## RuSTe (P2<sub>1</sub>3)
r2SCAN+rVV10 results
volume per atom: 18.3 A^3/atom

## CuAu-ordered InGaP2 (P-4m2)
r2SCAN+rVV10 results
{001} Wulff area fraction: 1 %

## Ca2P2O7 (C2/c)
r2SCAN+rVV10 results
modulus of elasticity in shear: 46 GPa
modulus of elasticity: 117 GPa

## O<sub>5</sub>RuSr<sub>2</sub> (Pnma)
r2SCAN results
volume per atom: 13.3 A^3/atom

## In<sub>2</sub>Ir<sub>2</sub>Sn (Pcca)
r2SCAN results
calculated VBM–CBM gap: 0.00 eV

## In<sub>2</sub>O<sub>7</sub>Ti<sub>2</sub> (Fd-3m)
PBEsol results
volume per atom: 11.1 A^3/atom

## Ti2FeCo5 (P4/mmm)
r2SCAN results
density ρ: 7.67 g/cc
decomposition energy (negative if stable): 66 meV per atom
E<sub>coh</sub>: 4.90 eV atom⁻¹
D(E<sub>F</sub>): 0.63 per eV per atom

## LuO<sub>4</sub>V (Cmcm)
r2SCAN results
density ρ: 5.61 g/cc
decomposition energy (negative if stable): 77 meV per atom
E<sub>coh</sub>: 6.56 eV atom⁻¹
expt.: LuO4V (zircon type, I41/amd): density 6.23 g/cm³

## Os<sub>4</sub>Zr<sub>5</sub> (I-43m)
r2SCAN results
density ρ: 12.35 g/cc
decomposition energy (negative if stable): 38 meV per atom
E<sub>coh</sub>: 7.29 eV atom⁻¹
D(E<sub>F</sub>): 0.36 per eV per atom

## CuZn23Mo7TcN32 (Cm)
r2SCANh results
volume per atom: 12.0 A^3/atom

## Al<sub>4</sub>Li<sub>2</sub>TaTi (P4/mmm)
PBEsol results
bulk modulus B: 80 GPa

## HfO<sub>3</sub>Sr (121) (Pnma)
r2SCAN results
surface energy per unit area: 1.43 J/m2

## BeNiW (Ama2), H interstitial
r2SCAN results
interstitial hydrogen binding energy: -0.21 eV
ΔV<sub>rel</sub>(H_i): 2.7 Å³
ΔM<sub>tot</sub> of the cell on adding one H atom: 0.00 μ_B

## BInO<sub>2</sub> (P4<sub>1</sub>)
r2SCAN results
modulus of elasticity in shear: 14 GPa
modulus of elasticity: 36 GPa

## monoclinic O<sub>2</sub>Zr
HSE06 results
calculated minimum direct energy gap: 5.26 eV
calculated band gap in the presence of spin-orbit coupling: 5.21 eV
expt.: smallest direct gap 5.3 eV (monoclinic, electron energy loss spectroscopy), band gap 5.83 eV (monoclinic, direct)

## N<sub>3</sub>TaTh (R3c)
r2SCAN results
density ρ: 11.39 g/cc
E<sub>coh</sub>: 7.35 eV atom⁻¹